## Ti2CuGe (No. 123), +1% biaxial strain parallel to (001)
DFT-r2SCAN results
volume: 14.8 Å³/atom

## TaNb3V4Al4 (No. 25), +1% biaxial strain parallel to (001)
DFT-r2SCAN results
volume: 15.7 Å³/atom

## LiNbO3-type MgTiO3 (R3c)
LDA+U results
volume: 9.9 Å³/atom
measured: MgTiO3 (R-3): volume = 10.25 Å³/atom (diffraction)

## ScNb3Zr2 (No. 189)
SevenNet-l3i5 (machine-learned potential) results
volume: 20.9 Å³/atom

## LiFeI4 (No. 82)
DFT-PBEsol results
remark: not the ground state
volume: 37.1 Å³/atom

## Lu3InO4F4 (No. 1)
DFT-r2SCAN results
volume: 13.2 Å³/atom

## face-centered cubic gold, uniaxially strained by -0.75% along [111]
MS0 results
volume: 16.8 Å³/atom
measured: unstrained Au (Fm-3m): volume = 16.88 Å³/atom (293 K, diffraction)

## Y2PdSn3 (No. 8)
DFT-PBEsol results
volume: 23.5 Å³/atom

## Au3AgZn2 (P4/mmm)
DFT-HSE06 results
remark: doubtful: it relaxed to a cell whose proportions differ from the given one's by over 8%
volume: 16.5 Å³/atom

## Hf2Nb2CN (No. 65)
DFT-r2SCAN results
volume: 14.8 Å³/atom

## Ca2Cu4Te3Se (No. 8), at 6 GPa
DFT-r2SCAN results
volume: 20.8 Å³/atom

## Ba2HgGe (No. 225)
DFT-PBEsol results
volume: 32.6 Å³/atom

## Ba2Sr3Pd (Immm)
DFT-PBEsol results
volume: 47.3 Å³/atom

## Cd5Hg2S6Se (No. 44), uniaxially strained by -2% along [100]
DFT-PBEsol results
volume: 25.2 Å³/atom

## Ga2AlBP4 (No. 160)
DFT-PBEsol results
volume: 18.0 Å³/atom

## CuPd (No. 187)
SCAN+rVV10 results
volume: 13.2 Å³/atom
measured: CuPd (Pm-3m): volume = 13.34 Å³/atom (diffraction)